We ran r²SCAN on YSi (P2_1/m, monoclinic) and found that its cell volume per atom is 21.7 Å³/atom.
When Sr2ScO3F (P4/nmm, tetragonal) is calculated with r²SCAN, the cell volume per atom is 15.0 Å³/atom.
We ran r2SCAN+D3(BJ) on HfTa2SnSe8 (P2/m, monoclinic) and found that its cell volume per atom is 24.6 Å³/atom.
We ran PET-OMat-S (machine-learned potential) on Ta5Ge (Cmmm, orthorhombic) and found that its cell volume per atom is 17.7 Å³/atom.
When Co8Ga (I4/mmm, tetragonal) is calculated with r²SCAN, the cell volume per atom is 11.1 Å³/atom.
We ran r²SCAN on CsK2CdF5 (Immm) and found that its cell volume per atom is 19.4 Å³/atom.
We ran PBEsol on 9R-BaSiO3 and found that its cell volume per atom is 11.8 Å³/atom.
We ran PBEsol on Pb3S2Se (P21/m) (remark: doubtful: it relaxed to a cell whose proportions differ from the given one's by over 8%) and found that its cell volume per atom is 26.7 Å³/atom.
When Zr3SnSi (Cmmm, orthorhombic) is calculated with N12, the cell volume per atom is 20.1 Å³/atom.
When NiCu4 (I4/m, tetragonal) is calculated with r2SCAN+rVV10, the cell volume per atom is 11.0 Å³/atom.
We ran PET-OMAD-S (machine-learned potential) on Ca3Cu3AsPSb (P-62c, hexagonal) and found that its cell volume per atom is 18.6 Å³/atom.
We ran r²SCAN on ordered Mg0.75Zn0.25Se0.75Te0.25 (Pmm2, orthorhombic) and found that its cell volume per atom is 26.9 Å³/atom.
When Zr3C2N (C2/m, monoclinic) is calculated with PBEsol, the cell volume per atom is 12.5 Å³/atom.
We ran HSE06 on Ta8VMo (Cm, monoclinic) and found that its cell volume per atom is 17.3 Å³/atom.
When MgHfZrPd (P4mm, tetragonal) is calculated with PET-OMAD-S (machine-learned potential), the cell volume per atom is 19.4 Å³/atom.
We ran PBEsol on Fe3Ge (Pm-3m) and found that its cell volume per atom is 11.5 Å³/atom. In experiments on Fe3Ge (P63/mmc), the volume is 12.21 Å³/atom (diffraction).
We ran PBEsol on Ca5MnP4 (Cm, monoclinic) (remark: not the ground state) and found that its cell volume per atom is 23.4 Å³/atom.
When SrScP (P4/nmm, tetragonal) is calculated with r2SCAN+SOC, the cell volume per atom is 28.6 Å³/atom.
When Mg3Hg2STe4 (Cm) is calculated with PET-MAD-S 1.6+D3(BJ) (machine-learned potential), the cell volume per atom is 31.8 Å³/atom.
We ran MACE-MPA-0 (machine-learned potential) on orthorhombic InVO4 and found that its cell volume per atom is 14.4 Å³/atom. Experiment gives it a volume of 13.53 Å³/atom (diffraction).
When Nb12TaMo3 (Amm2, orthorhombic) is calculated with PBEsol, the cell volume per atom is 17.0 Å³/atom.
When TiNbSb (P4/nmm) is calculated with r²SCAN, the cell volume per atom is 18.7 Å³/atom.
When NiRh2S4 (Fd-3m) is calculated with PBEsol, the cell volume per atom is 15.7 Å³/atom.
We ran r²SCAN on Sc6IrSe2 (P-62m) and found that its cell volume per atom is 20.2 Å³/atom.